Calculated properties

formula & space group & case & measured & method & remark & result \\
\hline
SbAlNP & P3m1 & - & - & PBEsol & - & mean atomic volume 18.9 A^3/atom \\
scandium aluminate perovskite & - & - & - & HSE06 & - & computed band gap 6.62 eV \\
ZrRuP & P-62m & on the lattice of TiRuP & - & PBEsol & - & nearest-neighbor distance averaged over all atoms 2.445 Å; mean Zr-site bond distance (CN = 15) 2.869 Å \\
orthorhombic Ni2PdIn3 intermetallic & Cmmm, #65 & +3% (001) biaxial strain, out-of-plane dimension fixed & - & r2SCAN & - & DOS within ~0.2 eV of EF 0.526 states/eV per atom; E(ε) − E(0) 25.89 meV/atom; average in-plane stress (tensile positive) 6.960 GPa \\
Ni4InGaZn2 & Pmmm & - & - & PET-OMat-S (machine-learned potential) & - & min. optical phonon freq. at Γ (imag. as negative) 67.86 1/cm \\
Al2PAs & Pm & - & - & PET-OMat-S+D3(BJ) (machine-learned potential) & without LO-TO splitting & highest optical phonon frequency at Γ 437 1/cm \\
monoclinic TaNb3As2Bi2 & Cm, #8 & -1.5% isotropic strain within the (010) plane & - & PBEsol & - & d_max from Ta to its first coordination shell 2.876 Å; strain component in the direction normal to (010) 1.716 % \\
delta′-niobium nitride & - & uniaxially strained by +3% along [0001], zero transverse strain & - & PBE & - & DOS within ~0.2 eV of EF 0.196 states/eV per atom; Fermi-surface average of vF 4.131 10⁵ m/s; E(ε) − E(0) 17.65 meV/atom; σ (uniaxial, tension positive) 17.17 GPa \\
Ag & Fm-3m & at 1.5 GPa & Ag (Fm-3m) at ambient pressure: volume 17.06 Å³/atom (diffraction) & EAM (force field) & - & mean atomic volume 16.9 A^3/atom \\
orthorhombic BaPbZr2O6 (barium lead zirconium oxide) & Amm2, #38 & - & - & BLYP & - & directionally averaged hole effective mass (harmonic mean) 0.863 m₀ \\
monoclinic La2GeSiO7 & Cm, #8 & - & - & MACE-MPA-0+D3(BJ) (machine-learned potential) & - & enthalpy of formation -3.10 eV/atom \\
trigonal Sr3Nb2TiO9 (strontium niobium titanium oxide) & P-3m1, #164 & - & - & MACE-MPA-0 (machine-learned potential) & - & enthalpy of formation -3.05 eV/atom \\
Li2SnWO6 & P4/m & - & - & PBEsol & - & me* 0.39 m₀ \\
Mg3ZnO4 & R-3m & - & - & MACE-MPA-0 (machine-learned potential) & - & enthalpy of formation -2.48 eV/atom \\
θ-dinickel silicide & - & - & Ni2Si (orthorhombic, Pnma): formation enthalpy -34.1 kcal/mol (298 K) & r²SCAN+rVV10 & doubtful: it includes the strain energy of another functional's geometry & enthalpy of formation -0.50 eV/atom \\
NiAl & R-3m & +1.6% biaxial strain in the (0001) plane & unstrained NiAl (Pm-3m): volume 11.96 Å³/atom (diffraction) & PBE & - & mean atomic volume 12.9 A^3/atom \\
trigonal CuZnS2 (copper zinc sulfide) & P3m1, #156 & +3% isotropic strain within the (0001) plane & - & PBEsol & - & mean atomic volume 18.7 A^3/atom \\
monoclinic ZnSiO3 (zinc metasilicate) & Cm, #8 & - & - & MACE-MPA-0 (machine-learned potential) & without LO-TO splitting & highest optical phonon frequency at Γ 990 1/cm \\
Mg2CdZnO4 & Pm & +2.25% shear strain between [001] and [010] & - & AM05 & - & computed lowest direct bandgap 1.180 eV \\
tetragonal Zn4GeSiO8 & I-4, #82 & - & - & PBEsol & - & me* 0.28 m₀ \\
hexagonal YCl3 (yttrium chloride) & P6_3/m, #176 & -2.4% uniaxial strain parallel to [0001] & - & LDA (VWN) & - & computed lowest direct bandgap 3.667 eV \\
monoclinic SiO2 (silica) & C2, #5 & +2% isotropic strain within the (001) plane & unstrained SiO2 (P3121): volume 12.62 Å³/atom (diffraction) & Tersoff (force field) & - & mean atomic volume 19.0 A^3/atom \\
Ga4Se3S & - & sheet & - & PBEsol & doubtful & directionally averaged hole effective mass (harmonic mean) 3.091 m₀ \\
cubic Co3CdN (cobalt cadmium nitride) & Pm-3m, #221 & AFM stacking of FM (111) layers & - & PBEsol & - & crystal density 9.387 g/cm3; nearest-neighbor distance averaged over all atoms 2.041 Å \\